{"compound": "N2 Na1 Ta1", "space_group": "No. 146", "method": "HSE", "computed Eg (direct) [eV]": 3.36}
{"compound": "Ag2 Cl8 Sn2 Sr1", "space_group": "No. 34", "method": "HSE", "computed Eg (direct) [eV]": 4.05}
{"compound": "BaAg8S5", "space_group": "P21/m", "method": "HSE", "computed Eg (direct) [eV]": 1.76}
{"compound": "Bi1 Na2 Nb1 O6", "space_group": "No. 148", "method": "HSE", "computed Eg (direct) [eV]": 3.37}
{"compound": "ordered GaSb₀.₂As₀.₈", "space_group": "No. 82", "method": "r²SCAN+rVV10", "computed Eg (direct) [eV]": 0.87}
{"compound": "O3 Tl2 Zr1", "space_group": "No. 63", "method": "HSEsol", "computed Eg (direct) [eV]": 3.25, "computed Eg (with SOC) [eV]": 2.63, "theoretical density [g/cm^3]": 8.29, "ΔE vs. competing phases [meV/atom]": 169}
{"compound": "Fe1 O10 Ta1 Ti3", "space_group": "No. 74", "method": "r²SCAN+U", "computed Eg (direct) [eV]": 1.31}
{"compound": "Os2 S3 Si1", "space_group": "No. 2", "method": "HSE", "computed Eg (direct) [eV]": 0.70, "computed Eg (with SOC) [eV]": 0.43}
{"compound": "Li1 O1 Rb1", "space_group": "No. 62", "method": "HSE", "computed Eg (direct) [eV]": 3.29, "computed Eg (with SOC) [eV]": 3.28, "theoretical density [g/cm^3]": 3.35, "ΔE vs. competing phases [meV/atom]": -10}
{"compound": "Al3 Ba1 Li1 N4", "space_group": "No. 2", "method": "HSE", "computed Eg (direct) [eV]": 3.78, "computed Eg (with SOC) [eV]": 3.69, "theoretical density [g/cm^3]": 4.33, "ΔE vs. competing phases [meV/atom]": 21}
{"compound": "Ga1 Li1 Se2", "space_group": "No. 26", "experiment": "Ga1 Li1 Se2 (Pna21): band gap 3.57 eV", "method": "HSE", "computed Eg (direct) [eV]": 2.46}
{"compound": "Br10 C2 Ca3 Pr4", "space_group": "No. 2", "method": "HSE", "remark": "4f levels left out", "computed Eg (direct) [eV]": 2.43, "computed Eg (with SOC) [eV]": 2.43}
{"compound": "Ag1 Ni1 O4 V1", "space_group": "No. 62", "method": "HSE", "computed Eg (direct) [eV]": 3.59, "computed Eg (with SOC) [eV]": 3.43}
{"compound": "MgRe2N4", "space_group": "P63/mmc", "method": "HSE", "computed Eg (direct) [eV]": 2.81, "computed Eg (with SOC) [eV]": 0.98}
{"compound": "ilmenite-type MgGeO₃", "experiment": "MgGeO3 (Pbca): optical gap 5.68 eV (polycrystal, 295 K, diffuse reflectance)", "method": "HSE", "computed Eg (direct) [eV]": 6.08, "computed Eg (with SOC) [eV]": 5.94}
{"compound": "wadeite-type K₂Si₄O₉", "method": "HSE", "computed Eg (direct) [eV]": 7.07}
{"compound": "stannite Cu₂CdSiTe₄", "space_group": "No. 121", "method": "HSE", "computed Eg (direct) [eV]": 1.32}
{"compound": "Cs1 Cu1 Te4 W1", "space_group": "No. 82", "method": "HSE", "computed Eg (direct) [eV]": 1.52, "computed Eg (with SOC) [eV]": 1.04}
{"compound": "Al1 Cu1 Mg2 Te4", "space_group": "No. 7", "method": "HSE", "computed Eg (direct) [eV]": 2.60, "computed Eg (with SOC) [eV]": 2.38}
{"compound": "Sm2O3", "space_group": "Ia-3", "experiment": "band gap 5.0 eV (cubic)", "method": "HSE", "remark": "4f levels left out", "computed Eg (direct) [eV]": 5.30}
{"compound": "Ba1 P10 Si7", "space_group": "No. 1", "method": "HSE", "computed Eg (direct) [eV]": 1.44}
{"compound": "Cl1 F2 In1", "space_group": "No. 74", "method": "HSE", "computed Eg (direct) [eV]": 3.23}
{"compound": "ordered Mg₀.₄Zn₀.₆Te₀.₂S₀.₈", "space_group": "No. 1", "method": "HSE", "computed Eg (direct) [eV]": 3.33, "computed Eg (with SOC) [eV]": 3.20}
{"compound": "zircon ThGeO₄", "method": "HSE", "computed Eg (direct) [eV]": 5.99}
{"compound": "ordered Na₀.₅Li₀.₅BiO₃", "space_group": "No. 14", "method": "HSE", "computed Eg (direct) [eV]": 1.36, "computed Eg (with SOC) [eV]": 1.39, "theoretical density [g/cm^3]": 7.26, "ΔE vs. competing phases [meV/atom]": 78}
{"compound": "C5 N10 Rb1 Y3", "space_group": "No. 52", "method": "HSE", "computed Eg (direct) [eV]": 4.93}
{"compound": "Fe1 In1 La2 O6", "space_group": "No. 14", "method": "HSE", "computed Eg (direct) [eV]": 3.51, "theoretical density [g/cm^3]": 6.90, "ΔE vs. competing phases [meV/atom]": 23}
{"compound": "SiS2", "space_group": "P21/c", "method": "HSE", "computed Eg (direct) [eV]": 4.35}
{"compound": "CsKWS4", "space_group": "Pnma", "method": "HSE06+D3", "computed Eg (direct) [eV]": 2.69, "computed Eg (with SOC) [eV]": 2.69, "theoretical density [g/cm^3]": 3.98, "ΔE vs. competing phases [meV/atom]": -1}
{"compound": "BiAs3O6", "space_group": "Pc", "method": "r²SCAN", "computed Eg (direct) [eV]": 3.82}
{"compound": "Mg1 O6 Pd1 Te1", "space_group": "No. 149", "method": "r²SCANh", "computed Eg (direct) [eV]": 3.13, "theoretical density [g/cm^3]": 5.89, "ΔE vs. competing phases [meV/atom]": -6}
{"compound": "In1 Li1 Mg1 S3", "space_group": "No. 44", "method": "HSE", "computed Eg (direct) [eV]": 2.67}